{"formula": "Y2MnNiO6", "sg": "P-3m1", "case": "2 + 2 superlattice", "experiment": "Y2MnNiO6 (P21/c): ordered moment 3.12 μB (for Mn, 10 K, neutron powder diffraction)", "xc": "DFT-LDA", "maximum local spin moment [μ_B]": 3.355}
{"formula": "rutile (titanium(IV) oxide)", "experiment": "bulk modulus 213.6 GPa (rutile, single crystal, 298 K, isothermal, ultrasonic)", "xc": "RPBE", "bulk modulus B [GPa]": 189}
{"formula": "PtPdTe2Se2", "sg": "P2", "case": "m/n superlattice, m = 2, n = 2", "xc": "PBE+D3(BJ)", "average nearest-neighbor distance around Te (CN = 3) [Å]": 2.674, "average nearest-neighbor distance around Se (CN = 3) [Å]": 2.568}
{"formula": "Al3PSb2", "sg": "Imm2", "xc": "GGA-PBEsol", "mean atomic volume [Å^3/atom]": 25.9}
{"formula": "WN (tungsten mononitride)", "sg": "P6_3/mmc", "experiment": "WN (phase not stated): formation enthalpy -24 kJ/mol", "xc": "SevenNet-0 (machine-learned potential)", "formation energy from the elements [eV per atom]": -0.23}
{"formula": "MgNb3", "sg": "Pm-3n", "xc": "GGA-PBE", "remark": "doubtful: it includes the strain energy of another functional's geometry", "formation energy from the elements [eV per atom]": 0.26}
{"formula": "NaLaTi2O6 (sodium lanthanum titanate)", "sg": "P4/mmm", "xc": "GGA-PBEsol", "mean atomic volume [Å^3/atom]": 11.6}
{"formula": "ZrScRu6C2", "sg": "P4/mmm", "case": "m/n superlattice, m = 2, n = 2", "xc": "GGA-PBE", "mean atomic volume [Å^3/atom]": 13.6}
{"formula": "zinc-blende gallium(III) antimonide", "sg": "F-43m", "xc": "optB86b-vdW", "mean atomic volume [Å^3/atom]": 29.3}
{"formula": "InBPSb", "sg": "P3m1", "xc": "PBE+D3", "reciprocal of the direction-averaged inverse hole effective mass [mₑ]": 0.205}
{"formula": "In2AlGaO6", "sg": "R3", "xc": "GGA-PBEsol", "reciprocal of the direction-averaged inverse hole effective mass [mₑ]": 1.688}
{"formula": "2H-tungsten(IV) selenide", "experiment": "WSe2 (2H, P63/mmc): C33 52.1 GPa (few layers, 300 K, Raman spectroscopy with linear chain analysis); WSe2 (P63/mmc): Young's modulus 258.6 GPa (monolayer)", "xc": "PBE+D3(BJ)", "Voigt–Reuss–Hill shear modulus [GPa]": 44.97, "Hill-averaged Young's modulus [GPa]": 107.1, "second-order elastic constant C11 [GPa]": 201.3, "second-order elastic constant C12 [GPa]": 37.20, "second-order elastic constant C13 [GPa]": 13.12, "second-order elastic constant C33 [GPa]": 67.45}